Simulation summary

Calculations on tetragonal CrBaLi2O4 (No. 121) (spin spiral, turn angle 90°) with hybrid DFT (HSE06) yield a net spin moment of 0.0 μ_B/atom.
Calculations on tetragonal Al5NiMn4 (No. 123) with DFT (r2SCAN) yield a net spin moment of 1.0 μ_B/atom. In the lab, Ni0.2Mn0.8Al (alloy, Pm-3m) shows a saturation moment per atom of 0.62 μB (4 K, vibrating sample magnetometry).
With SCAN+rVV10, we obtain for Ag2CoAl3 (P4/mmm) a net spin moment of 0.2 μ_B/atom.
With DFT (r2SCAN), we obtain for Cs2Li2RhO4 (Immm) (+2% biaxial strain in the (001) plane) a net spin moment of 0.1 μ_B/atom.
With DFT (r2SCAN), we obtain for tetragonal GaCoRhTi (No. 119) a net spin moment of 0.0 μ_B/atom.
Calculations on orthorhombic BiFe2SbO8 (No. 71) with HLE17 yield a net spin moment of 0.0 μ_B/atom.
With BLYP, we obtain for TiMnRuAl (F-43m) (spins tetrahedral) a net spin moment of 0.0 μ_B/atom.
With SOGGA11, we obtain for UMo6S8 (R-3) a net spin moment of 0.1 μ_B/atom.
Calculations on CuV2O6 (Amm2) with DFT (PBEsol) yield a net spin moment of 0.1 μ_B/atom.
With PBEsol+U, we obtain for triclinic K2H4CoS2O10 (No. 2) a net spin moment of 0.2 μ_B/atom.
With hybrid DFT (HSE06), we obtain for tetragonal PdPtCo2 (No. 123) (+1% [001] uniaxial strain) a net spin moment of 1.2 μ_B/atom.
With optPBE-vdW, we obtain for trigonal VNb2Se4Te2 (No. 156) a net spin moment of 0.1 μ_B/atom.
Calculations on cubic ZnAgCr4Te8 (No. 216) with DFT (PBEsol) yield a net spin moment of 0.8 μ_B/atom.
Calculations on LiLu2FeO6 (R-3) (spins parallel) with DFT (PBEsol) yield a net spin moment of 0.3 μ_B/atom.
With hybrid DFT (HSE06), we obtain for monoclinic Mn5V4O12 (No. 15) a net spin moment of 1.5 μ_B/atom.
With OFR2, we obtain for xenotime ErPO4 a net spin moment of 0.5 μ_B/atom.
With MS-PBEl, we obtain for hexagonal TiCsI3 (No. 194) ((10-10) plane strained biaxially by +2%) a net spin moment of 0.4 μ_B/atom.
Calculations on triclinic C10H8Cl2CuI2N2 (No. 2) (+1% [100] uniaxial strain) with optB88-vdW yield a net spin moment of 0.0 μ_B/atom.
Calculations on MnFe6Ni (Pmm2) with DFT (PBEsol) yield a net spin moment of 1.9 μ_B/atom.
With DFT (r2SCAN), we obtain for CrRhPd6 (P4/mmm) (remark: not the ground state; doubtful) a net spin moment of 0.2 μ_B/atom.
With DFT (r2SCAN), we obtain for tetragonal Ni4Fe3Co (No. 123) (sheared by +1.5% between the [100] and [001] axes) a net spin moment of 1.7 μ_B/atom.
With DFT (r2SCAN), we obtain for trigonal Al2Mn3PdZr2 (No. 156) (ferromagnetically ordered) a net spin moment of 1.3 μ_B/atom.
With HSE12s, we obtain for rutile VO2 (sheared by +2.25% between the [110] and [001] axes) a net spin moment of 0.3 μ_B/atom.
Calculations on CmSi2 (I41/amd) with DFT (r2SCAN) yield a net spin moment of 2.2 μ_B/atom.